TiPdSi2 (Pmc2_1, no. 26), (010) facet, 14.3-Å-thick slab
functional: PBEsol
surface energy per unit area: 1.6 J/m²

In2AsSb (P3m1), neutral In vacancy (next to 1 As and 3 Sb), 36-atom cell, from the pure elements
functional: PET-OMat-S (machine-learned potential)
formation enthalpy: 2.1 eV

HfTaZr2Fe8 (P3m1, no. 156)
functional: PBEsol
net spin moment: 0.9 Bohr magnetons per atom

CoAlO3 (R-3, no. 148), (11-20) facet, 7.2-Å-thick slab
functional: PBEsol
surface energy per unit area: 2.2 J/m²

Ta2O5 (Cmmm, no. 65), (010) facet, 13.0-Å-thick slab
functional: HSE06@PBE
theoretical lowest direct bandgap: 3.808 eV
experiment: bulk Ta2O5 (Amm2): band gap = 4.0 eV (powder, diffuse reflectance)

ordered AlTe0.25Se0.25S0.5 (P3m1, no. 156), point defect Ge_Al (site 1 of 4), on 1 of 16 sublattice sites
functional: PBE+D3(BJ)
lattice constant a: 3.729 Å
c-axis lattice parameter: 16.12 Å
mean dopant-site bond length (CN = 4): 2.519 Å
change in cell volume per atom: -0.201 %

SnS2, point defect V_S[0] in a sheet, 36-atom simulation cell
functional: PBE+D3
remark: doubtful
theoretical largest spacing between adjacent energy levels near the Fermi level: 0.683 eV

zinc-blende GaSb (F-43m, no. 216), (110) facet, 4.3-Å-thick slab
functional: r²SCAN
valence band maximum below the vacuum level: 5.0 eV
experiment: ionisation energy = 4.76 eV (single crystal, (110) face, photoelectric threshold)

FeNiB2 (P2_1/m, no. 11), (010) facet, 6.0-Å-thick slab
functional: rev-vdW-DF2
vacuum work function: 5.6 eV

LiTiO2 (I4_1/amd, no. 141), (100) facet, 6.1-Å-thick slab
functional: PBE
mean nearest-neighbor separation: 1.984 Å
vertical distance between the film's topmost and bottommost nuclei: 4.267 Å
shortest interatomic distance: 1.914 Å

In3P2Sb (P3m1, no. 156), (11-20) facet, 8.6-Å-thick slab
functional: revPBE
valence band maximum below the vacuum level: 4.7 eV

Mg3BrCl5, sheet
functional: r2SCAN+D3(BJ)
remark: doubtful: it includes the strain energy of another functional's geometry
ΔH_f: -2.1 eV atom⁻¹

ordered Sc0.8Ga0.2N (R-3m, no. 166), point defect Al_Ga, on 1 of 4 sublattice sites
functional: PBEsol
energy of substitution: -2.1 eV

H6AlO4Cl (C2/c, no. 15), point defect I_Cl, on 1 of 4 sublattice sites
functional: PBE+D3(BJ)
theoretical largest spacing between adjacent energy levels near the Fermi level: 4.975 eV
theoretical energy gap between occupied and unoccupied states: 4.975 eV

B1 HfN, (001) facet, 4.5-Å-thick slab
functional: PW91
vacuum work function: 2.9 eV
experiment: HfN (Fm-3m): work function = 3.7 eV

In2NCl (Pmn2_1, no. 31)
functional: LDA
average electron effective mass: 0.33 mₑ